DFT results

Crystal  Space group  Case  Method  Remark  Result  measured
rhombohedral Ag4SeS  R-3m  -  HSE06  doubtful: it includes the strain energy of another functional's geometry  E_f -0.04 eV per atom  -
C7H13Cl2N  P212121  at 0.5 GPa  MS1  -  computed E_g^dir 5.693 eV  -
rhombohedral RbBrF2  R-3m  cell parameters taken from CsBrF2  vdW-DF-cx  -  computed electronic band gap 2.75 eV  -
monoclinic ZrPbSi2O7  C2  -  HSE06  -  computed E_g^dir 4.966 eV  -
NiCr2TiO6  R3  -  SCAN0  -  magnetic moment 0.40 μB per atom  -
demicheleite-(Br) (bismuth sulfobromide)  Pnma  biaxially strained by +1.2% in the (010) plane  GLLB-SC  -  electron effective mass m* 0.48 m0  -
monoclinic Au2Ni  C2/m  P = 8 GPa  MACE-MPA-0 (machine-learned potential)  -  average volume per atom 15.0 Å3/atom  -
trigonal Ga3B3As4Sb2  P3m1  biaxially strained by -3.6% in the (0001) plane  PBEsol  -  average volume per atom 18.7 Å3/atom  -
triclinic CH3F2NOS  P-1  P = 1 GPa  LDA  doubtful  hole effective mass (harmonic mean over directions) 5.605 m0  -
triclinic C10H6Cl6N2O2  P-1  -  HSE06+D3(BJ)  -  computed electronic band gap 3.65 eV  -
C16H6S6  C2/c  at 6 GPa  HSE06+D3(BJ)  -  average volume per atom 10.1 Å3/atom  C16H6S6 (C2/c) at ambient pressure: volume = 12.73 Å³/atom (160 K, diffraction)
Ba2La2S5  Ima2  -  PBEsol  -  hole effective mass (harmonic mean over directions) 0.698 m0  -